Computed values

crystal	space group	system	expt.	theory	remark	result
orthorhombic ordered Ga₀.₂Al₀.₈P	Imm2, #44	-	-	WC	-	atomic volume 20.5 Å3/atom
rhombohedral TlFeO₃	R3̄c, #167	-	TlFeO3 (Pnma): volume 11.28 Å³/atom (diffraction)	r²SCAN	doubtful	atomic volume 11.7 Å3/atom
tetragonal Sc₃V₃Tl₂C₂	P4̄m2, #115	(110) biaxial strain, ε = +1%	-	DFT-LDA	-	net spin moment 0.29 Bohr magnetons per atom
Al2AsSb	P-4m2	on the lattice of Ga2AsSb	-	GGA-PBEsol	-	calculated Eg 0.66 eV